Formula; Space group; Functional; Remark; E_f [eV atom⁻¹]; expt.
Y6Zn4AlGa; C2/m; PBEsol; -; -0.42; -
Bi1 F8 Mg1 Sb1; No. 8; r2SCAN+D3(BJ); -; -2.88; -
Ag1 Al3 Ti2; No. 65; PET-OMat-S (machine-learned potential); -; -0.34; -
Hf1 Pt1; No. 11; HSE06; -; -1.28; Hf1 Pt1 (Cmcm): formation enthalpy = -226 kJ/mol, or -1.171 eV/atom (experimental value quoted from Gachon et al.)
Sr2Cu2In; Immm; BEEF-vdW; doubtful: it includes the strain energy of another functional's geometry; -0.23; -
Br2 Cd1 Cl2 K2; No. 12; LDA; -; -1.73; -
Sn4Ge7Si; P3m1; GAM; doubtful: it includes the strain energy of another functional's geometry; 0.16; -
HfHgCu4; F-43m; HSE06; -; -0.14; -
In4 P1 Sb3; No. 160; MS-PBEl; doubtful: it includes the strain energy of another functional's geometry; -0.10; -
Ge1 Si2 Sn1; No. 115; PBEsol; -; 0.11; -
Gd1 N1 Sn1; No. 129; HSE06; -; -0.63; -
Hg6 S1 Se5; No. 156; PBEsol; -; -0.20; -
Cs2TeI3Cl3; Fmm2; r²SCAN; -; -1.29; -
Lu2ScZrP4; P2/m; PBEsol; -; -1.58; -
Cu1 O6 Y3; No. 2; BLYP; doubtful: it includes the strain energy of another functional's geometry; -2.93; -
In4 N5 Ti1; No. 119; r2SCAN+rVV10; -; -0.39; -
Ag2 At6 Au1 Li3; No. 157; PBEsol; -; -0.62; -
Ga2 Li1 Na1 Te4; No. 82; LDA; -; -0.54; -
Ni1 Pt1 Si1; No. 216; HSE06; doubtful: it includes the strain energy of another functional's geometry; -0.67; -
Nb2Zr4B3C; C2; TM; -; -0.47; -
C2 In1 Ti4 Zn1; No. 187; PET-OMAD-S (machine-learned potential); -; -0.69; -
SnGe12Si3; P3m1; PET-MAD-S 1.6 (machine-learned potential); -; 0.04; -
In1 Mg7; No. 225; SOGGA; -; -0.03; -
Be2 P3 Pb2 Sb1; No. 5; r²SCAN; -; -0.04; -
TaSi3Ge4; Pm; PET-OMat-S (machine-learned potential); -; 0.36; -
Ba1 O6 Pb1 Ti2; No. 25; optB88-vdW; doubtful: it includes the strain energy of another functional's geometry; -3.12; -
Au1 Nb4; No. 87; PET-OMAD-S (machine-learned potential); -; -0.05; -
Hf1 Pd2 Zr3; No. 99; LDA; -; -0.51; -
Br4 Ca1 In1 Tl1; No. 8; LDA; -; -1.58; -
Al3 As2 Sb1; No. 44; revTPSS; doubtful: it includes the strain energy of another functional's geometry; -0.31; -
C1 Hf2 In1 Ta1; No. 123; LDA; -; -0.41; -
Sr2GeO4; I4/mmm; PBEsol; -; -2.54; -